Calculated properties

Calculations on Mg₂O₄V (Cm) with r2SCAN, harmonic yield a r2SCAN-calculated lowest optical vibrational frequency at Γ (minus sign for imaginary modes) of 103 cm-1, an ω_max(Γ) (r2SCAN, no LO-TO splitting) of 1088 cm-1, a r2SCAN minimum phonon frequency ω_min over cell-doubling modes (< 0 if imaginary) of 35 cm-1, a softest unstable phonon frequency calculated with the r2SCAN functional (negative, or 0 if there is none) of 0 cm-1, an upper limit of the r2SCAN phonon spectrum of 1088 cm-1 and an average phonon frequency ⟨ω⟩ calculated with r2SCAN of 398 cm-1.
Calculations on BaH2 (P63/mmc) with r2SCAN, harmonic yield a r2SCAN-calculated lowest optical vibrational frequency at Γ (minus sign for imaginary modes) of 78 cm-1, an ω_max(Γ) (r2SCAN, no LO-TO splitting) of 960 cm-1, a r2SCAN minimum phonon frequency ω_min over cell-doubling modes (< 0 if imaginary) of -128 cm-1, a softest unstable phonon frequency calculated with the r2SCAN functional (negative, or 0 if there is none) of -128 cm-1 and an upper limit of the r2SCAN phonon spectrum of 1079 cm-1.
With r2SCAN, harmonic, we obtain for O₃PRb (C2/c) a r2SCAN-calculated lowest optical vibrational frequency at Γ (minus sign for imaginary modes) of 61 cm-1, an ω_max(Γ) (r2SCAN, no LO-TO splitting) of 1162 cm-1, a r2SCAN minimum phonon frequency ω_min over cell-doubling modes (< 0 if imaginary) of 29 cm-1, a softest unstable phonon frequency calculated with the r2SCAN functional (negative, or 0 if there is none) of 0 cm-1, an upper limit of the r2SCAN phonon spectrum of 1210 cm-1 and an average phonon frequency ⟨ω⟩ calculated with r2SCAN of 441 cm-1.
Calculations on BaLa₂SnTe₂ (P3̄m1) with r2SCAN, harmonic yield a r2SCAN-calculated lowest optical vibrational frequency at Γ (minus sign for imaginary modes) of 59 cm-1, an ω_max(Γ) (r2SCAN, no LO-TO splitting) of 146 cm-1, a r2SCAN minimum phonon frequency ω_min over cell-doubling modes (< 0 if imaginary) of 31 cm-1, a softest unstable phonon frequency calculated with the r2SCAN functional (negative, or 0 if there is none) of 0 cm-1, an upper limit of the r2SCAN phonon spectrum of 150 cm-1 and an average phonon frequency ⟨ω⟩ calculated with r2SCAN of 91 cm-1.
With r2SCAN+rVV10, harmonic, we obtain for MoS₄ (P1) a r2SCAN-calculated lowest optical vibrational frequency at Γ (minus sign for imaginary modes) of 21 cm-1, an ω_max(Γ) (r2SCAN, no LO-TO splitting) of 481 cm-1, a r2SCAN minimum phonon frequency ω_min over cell-doubling modes (< 0 if imaginary) of -24 cm-1, a softest unstable phonon frequency calculated with the r2SCAN functional (negative, or 0 if there is none) of -24 cm-1 and an upper limit of the r2SCAN phonon spectrum of 481 cm-1.
When ScF3 (Pm-3m) is measured, the highest zone-centre phonon is 520 cm⁻¹ (powder, infrared absorption band). Calculations on ScF3 (P6322) with r2SCAN, harmonic yield a r2SCAN-calculated lowest optical vibrational frequency at Γ (minus sign for imaginary modes) of 110 cm-1, an ω_max(Γ) (r2SCAN, no LO-TO splitting) of 596 cm-1, a r2SCAN minimum phonon frequency ω_min over cell-doubling modes (< 0 if imaginary) of 51 cm-1, a softest unstable phonon frequency calculated with the r2SCAN functional (negative, or 0 if there is none) of 0 cm-1, an upper limit of the r2SCAN phonon spectrum of 672 cm-1 and an average phonon frequency ⟨ω⟩ calculated with r2SCAN of 290 cm-1.
With r2SCAN, harmonic, we obtain for Bi₂MgO₈Pb (P1̄) a r2SCAN-calculated lowest optical vibrational frequency at Γ (minus sign for imaginary modes) of 69 cm-1, an ω_max(Γ) (r2SCAN, no LO-TO splitting) of 669 cm-1, a r2SCAN minimum phonon frequency ω_min over cell-doubling modes (< 0 if imaginary) of 52 cm-1, a softest unstable phonon frequency calculated with the r2SCAN functional (negative, or 0 if there is none) of 0 cm-1, an upper limit of the r2SCAN phonon spectrum of 681 cm-1 and an average phonon frequency ⟨ω⟩ calculated with r2SCAN of 328 cm-1.
Calculations on AgInLa₂ (Fm3̄m) with r2SCAN, harmonic yield a r2SCAN-calculated lowest optical vibrational frequency at Γ (minus sign for imaginary modes) of 50 cm-1, an ω_max(Γ) (r2SCAN, no LO-TO splitting) of 111 cm-1, a r2SCAN minimum phonon frequency ω_min over cell-doubling modes (< 0 if imaginary) of -24 cm-1, a softest unstable phonon frequency calculated with the r2SCAN functional (negative, or 0 if there is none) of -24 cm-1 and an upper limit of the r2SCAN phonon spectrum of 122 cm-1.
Calculations on B₈TiZr₃ (P6/mmm) with r2SCAN, harmonic yield a r2SCAN-calculated lowest optical vibrational frequency at Γ (minus sign for imaginary modes) of 143 cm-1, an ω_max(Γ) (r2SCAN, no LO-TO splitting) of 820 cm-1, a r2SCAN minimum phonon frequency ω_min over cell-doubling modes (< 0 if imaginary) of 75 cm-1, a softest unstable phonon frequency calculated with the r2SCAN functional (negative, or 0 if there is none) of 0 cm-1, an upper limit of the r2SCAN phonon spectrum of 820 cm-1 and an average phonon frequency ⟨ω⟩ calculated with r2SCAN of 501 cm-1.
Calculations on AcAs (Fm-3m) with r2SCAN+rVV10, harmonic yield a r2SCAN-calculated lowest optical vibrational frequency at Γ (minus sign for imaginary modes) of 108 cm-1, an ω_max(Γ) (r2SCAN, no LO-TO splitting) of 108 cm-1, a r2SCAN minimum phonon frequency ω_min over cell-doubling modes (< 0 if imaginary) of 63 cm-1, a softest unstable phonon frequency calculated with the r2SCAN functional (negative, or 0 if there is none) of 0 cm-1, an upper limit of the r2SCAN phonon spectrum of 167 cm-1 and an average phonon frequency ⟨ω⟩ calculated with r2SCAN of 107 cm-1.
Calculations on OSZr (P2₁3) with r2SCAN, harmonic yield a r2SCAN-calculated lowest optical vibrational frequency at Γ (minus sign for imaginary modes) of 142 cm-1, an ω_max(Γ) (r2SCAN, no LO-TO splitting) of 579 cm-1, a r2SCAN minimum phonon frequency ω_min over cell-doubling modes (< 0 if imaginary) of 90 cm-1, a softest unstable phonon frequency calculated with the r2SCAN functional (negative, or 0 if there is none) of 0 cm-1, an upper limit of the r2SCAN phonon spectrum of 626 cm-1 and an average phonon frequency ⟨ω⟩ calculated with r2SCAN of 302 cm-1.
Calculations on LiLuO₆ScTa (Pm) with r2SCAN, harmonic yield a r2SCAN-calculated lowest optical vibrational frequency at Γ (minus sign for imaginary modes) of 84 cm-1, an ω_max(Γ) (r2SCAN, no LO-TO splitting) of 786 cm-1, a r2SCAN minimum phonon frequency ω_min over cell-doubling modes (< 0 if imaginary) of 47 cm-1, a softest unstable phonon frequency calculated with the r2SCAN functional (negative, or 0 if there is none) of 0 cm-1, an upper limit of the r2SCAN phonon spectrum of 798 cm-1 and an average phonon frequency ⟨ω⟩ calculated with r2SCAN of 364 cm-1.
With r2SCAN, harmonic, we obtain for Mg6Ti8N7 (P-3m1) a r2SCAN-calculated lowest optical vibrational frequency at Γ (minus sign for imaginary modes) of 42 cm-1, an ω_max(Γ) (r2SCAN, no LO-TO splitting) of 596 cm-1, a r2SCAN minimum phonon frequency ω_min over cell-doubling modes (< 0 if imaginary) of 14 cm-1, a softest unstable phonon frequency calculated with the r2SCAN functional (negative, or 0 if there is none) of 0 cm-1, an upper limit of the r2SCAN phonon spectrum of 597 cm-1 and an average phonon frequency ⟨ω⟩ calculated with r2SCAN of 331 cm-1.
Calculations on Be₃Cr (Pm3̄m) with r2SCAN, harmonic yield a r2SCAN-calculated lowest optical vibrational frequency at Γ (minus sign for imaginary modes) of 489 cm-1, an ω_max(Γ) (r2SCAN, no LO-TO splitting) of 610 cm-1, a r2SCAN minimum phonon frequency ω_min over cell-doubling modes (< 0 if imaginary) of 265 cm-1, a softest unstable phonon frequency calculated with the r2SCAN functional (negative, or 0 if there is none) of 0 cm-1, an upper limit of the r2SCAN phonon spectrum of 662 cm-1 and an average phonon frequency ⟨ω⟩ calculated with r2SCAN of 474 cm-1.
With r2SCAN, harmonic, we obtain for PV₂ (Pnnm) a r2SCAN-calculated lowest optical vibrational frequency at Γ (minus sign for imaginary modes) of 94 cm-1, an ω_max(Γ) (r2SCAN, no LO-TO splitting) of 466 cm-1, a r2SCAN minimum phonon frequency ω_min over cell-doubling modes (< 0 if imaginary) of 54 cm-1, a softest unstable phonon frequency calculated with the r2SCAN functional (negative, or 0 if there is none) of 0 cm-1, an upper limit of the r2SCAN phonon spectrum of 475 cm-1 and an average phonon frequency ⟨ω⟩ calculated with r2SCAN of 286 cm-1.
Experimentally, C2Sr (I4/mmm) has a highest zone-centre phonon of 1850 cm⁻¹ (powder). Calculations on C₂Sr (R3̄m) with r2SCAN, harmonic yield a r2SCAN-calculated lowest optical vibrational frequency at Γ (minus sign for imaginary modes) of 148 cm-1, an ω_max(Γ) (r2SCAN, no LO-TO splitting) of 1877 cm-1, a r2SCAN minimum phonon frequency ω_min over cell-doubling modes (< 0 if imaginary) of 42 cm-1, a softest unstable phonon frequency calculated with the r2SCAN functional (negative, or 0 if there is none) of 0 cm-1, an upper limit of the r2SCAN phonon spectrum of 1887 cm-1 and an average phonon frequency ⟨ω⟩ calculated with r2SCAN of 385 cm-1.
Calculations on Hf2Ni9Ge (P4/mmm) with r2SCAN, harmonic yield a r2SCAN-calculated lowest optical vibrational frequency at Γ (minus sign for imaginary modes) of 88 cm-1, an ω_max(Γ) (r2SCAN, no LO-TO splitting) of 273 cm-1, a r2SCAN minimum phonon frequency ω_min over cell-doubling modes (< 0 if imaginary) of 49 cm-1, a softest unstable phonon frequency calculated with the r2SCAN functional (negative, or 0 if there is none) of 0 cm-1, an upper limit of the r2SCAN phonon spectrum of 276 cm-1 and an average phonon frequency ⟨ω⟩ calculated with r2SCAN of 182 cm-1.
With r2SCAN, harmonic, we obtain for H₆LaY₂ (I4/mmm) a r2SCAN-calculated lowest optical vibrational frequency at Γ (minus sign for imaginary modes) of 120 cm-1, an ω_max(Γ) (r2SCAN, no LO-TO splitting) of 1094 cm-1, a r2SCAN minimum phonon frequency ω_min over cell-doubling modes (< 0 if imaginary) of 69 cm-1, a softest unstable phonon frequency calculated with the r2SCAN functional (negative, or 0 if there is none) of 0 cm-1, an upper limit of the r2SCAN phonon spectrum of 1131 cm-1 and an average phonon frequency ⟨ω⟩ calculated with r2SCAN of 690 cm-1.
Calculations on I₂Sr (Fm3̄m) with r2SCAN, harmonic yield a r2SCAN-calculated lowest optical vibrational frequency at Γ (minus sign for imaginary modes) of 83 cm-1, an ω_max(Γ) (r2SCAN, no LO-TO splitting) of 84 cm-1, a r2SCAN minimum phonon frequency ω_min over cell-doubling modes (< 0 if imaginary) of -12 cm-1, a softest unstable phonon frequency calculated with the r2SCAN functional (negative, or 0 if there is none) of -12 cm-1 and an upper limit of the r2SCAN phonon spectrum of 133 cm-1.
With r2SCAN+rVV10, harmonic, we obtain for Ba₃Li₁₆Te₁₁ (R3̄m) a r2SCAN-calculated lowest optical vibrational frequency at Γ (minus sign for imaginary modes) of 16 cm-1, an ω_max(Γ) (r2SCAN, no LO-TO splitting) of 351 cm-1, a r2SCAN minimum phonon frequency ω_min over cell-doubling modes (< 0 if imaginary) of 8 cm-1, a softest unstable phonon frequency calculated with the r2SCAN functional (negative, or 0 if there is none) of 0 cm-1, an upper limit of the r2SCAN phonon spectrum of 382 cm-1 and an average phonon frequency ⟨ω⟩ calculated with r2SCAN of 186 cm-1.
Calculations on Sr9Ga20O34Cl10 (P-3) with r2SCAN, harmonic yield a r2SCAN-calculated lowest optical vibrational frequency at Γ (minus sign for imaginary modes) of 18 cm-1, an ω_max(Γ) (r2SCAN, no LO-TO splitting) of 911 cm-1, a r2SCAN minimum phonon frequency ω_min over cell-doubling modes (< 0 if imaginary) of -19 cm-1, a softest unstable phonon frequency calculated with the r2SCAN functional (negative, or 0 if there is none) of -19 cm-1 and an upper limit of the r2SCAN phonon spectrum of 911 cm-1.
Calculations on Be₃N₂ (R3̄c) with r2SCAN, harmonic yield a r2SCAN-calculated lowest optical vibrational frequency at Γ (minus sign for imaginary modes) of 362 cm-1, an ω_max(Γ) (r2SCAN, no LO-TO splitting) of 877 cm-1, a r2SCAN minimum phonon frequency ω_min over cell-doubling modes (< 0 if imaginary) of 220 cm-1, a softest unstable phonon frequency calculated with the r2SCAN functional (negative, or 0 if there is none) of 0 cm-1, an upper limit of the r2SCAN phonon spectrum of 1077 cm-1 and an average phonon frequency ⟨ω⟩ calculated with r2SCAN of 583 cm-1.
With r2SCAN, harmonic, we obtain for Ruddlesden-Popper HfO₄Sr₂ a r2SCAN-calculated lowest optical vibrational frequency at Γ (minus sign for imaginary modes) of 59 cm-1, an ω_max(Γ) (r2SCAN, no LO-TO splitting) of 615 cm-1, a r2SCAN minimum phonon frequency ω_min over cell-doubling modes (< 0 if imaginary) of -116 cm-1, a softest unstable phonon frequency calculated with the r2SCAN functional (negative, or 0 if there is none) of -116 cm-1 and an upper limit of the r2SCAN phonon spectrum of 867 cm-1.
With r2SCAN+rVV10, harmonic, we obtain for As₂Li₂Mg (R3̄m) a r2SCAN-calculated lowest optical vibrational frequency at Γ (minus sign for imaginary modes) of 52 cm-1, an ω_max(Γ) (r2SCAN, no LO-TO splitting) of 408 cm-1, a r2SCAN minimum phonon frequency ω_min over cell-doubling modes (< 0 if imaginary) of -36 cm-1, a softest unstable phonon frequency calculated with the r2SCAN functional (negative, or 0 if there is none) of -36 cm-1 and an upper limit of the r2SCAN phonon spectrum of 438 cm-1.